First-principles data

Formula	Symmetry	Case	Method	Volume [Å³ per atom]	experiment
strontium orthostannate	Fddd	-	DFT-PBEsol	17	-
TaPt₆Ga	Amm2	-	DFT-PBEsol	15	-
NiPdIn₂	Pmm2	(001) biaxial strain, ε = +1%	GAM	18	-
Zr₂CdC	P6₃/mmc	-	DFT-r2SCAN	18	-
Y₃Co₃Sn	Cmcm	-	MACE-MPA-0 (machine-learned potential)	20	-
Tl₂PdF₃Br	Amm2	-	DFT-PBEsol	22	-
LaCdSbS	R-3m	-	MACE-MPA-0 (machine-learned potential)	29	-
Sc₂SiS	R-3m	-	SevenNet-l3i5 (machine-learned potential)	19	-
CaTiN₂O₈	P-3	-	DFT-r2SCAN	10	-
LuInSn₂	P4/nmm	-	DFT-HSE06	25	-
WAs	Pnma	+2% biaxial strain in the (001) plane	DFT-PBEsol	16	-
Ti₈AsP₃Sb₄	I4/mmm	-	MACE-MPA-0 (machine-learned potential)	19	-
C₁₈H₁₀Cl₂N₂O₄	P2₁/c	-	BEEF-vdW	11	volume = 10.73 Å³/atom (300 K, diffraction)
C₂₀H₁₆Br₂	P-1	(001) biaxial strain, ε = -1.5%	r²SCAN+rVV10	10	unstrained C20H16Br2 (P-1): volume = 10.60 Å³/atom (133 K, diffraction)
PbHg3S2Se2	Pmm2	Aem2 order	DFT-HSE06	30	-
Cu6MgGe	Cmmm	Cmmm order	DFT-r2SCAN	13	-
Hf₅ZrSn₂Ge	Amm2	+1.2% [010] uniaxial strain	SevenNet-0 (machine-learned potential)	22	-
MgZnO₂	P3m1	-	LDA+U	11	-
Sb2Se2Te	R-3m	-1% uniaxial strain along [0001]	r²SCAN+D3(BJ)	29	unstrained Sb2Se2Te (R3m): volume = 28.79 Å³/atom (diffraction)
Zr3V3Ir2	Pmm2	-	DFT-r2SCAN	17	-
Co₂B₃	P6₃/mmc	-	DFT-PBEsol	8	-
dinickel nitride	P4₂/mnm	-	MACE-MPA-0 (machine-learned potential)	9	-
MoNi₈	I4/mmm	-	EAM (force field)	11	-
TaCo₄Al₅	P4/mmm	(001) biaxial strain, ε = +0.5%	DFT-HSE06	12	-